DFT results

Compound	Symmetry	Functional	Volume [Å³/atom]	experiment
monoclinic Sc2GeAsO2	No. 11	r²SCAN	15.7	-
tetragonal PbK2TeCl2	No. 139	r2SCAN+rVV10	32.5	-
hexagonal AgBaSb	No. 194	r²SCAN	31.8	volume 30.99 Å³/atom (diffraction)
monoclinic Bi4Cd	No. 14	r²SCAN	36.5	-
orthorhombic GaCdHg2CuTe5	No. 20	r2SCAN+rVV10	31.4	-
tetragonal Nb7Zr	No. 123	r²SCAN	18.6	-
monoclinic Ni2CaO4	No. 11	r²SCAN	11.2	-
monoclinic V7Ta5O24	No. 6	r2SCAN+U	10.9	-
trigonal Ti4La4BaO15	No. 147	r²SCAN	12.7	-
rhombohedral Bi3LuO6	No. 148	r²SCAN	16.9	-
hexagonal zirconium dichloride	No. 194	r2SCAN+D4	21.9	ZrCl2 (R3m): volume 21.33 Å³/atom (diffraction)
monoclinic Si3PON5	No. 4	r²SCAN	11.5	-